Benchmark for C5H5O2N3 (P21/m)

Volume: measured: 9.69 Å³/atom (150 K, diffraction) | calculated: r2SCAN+rVV10 9.14 Å³/atom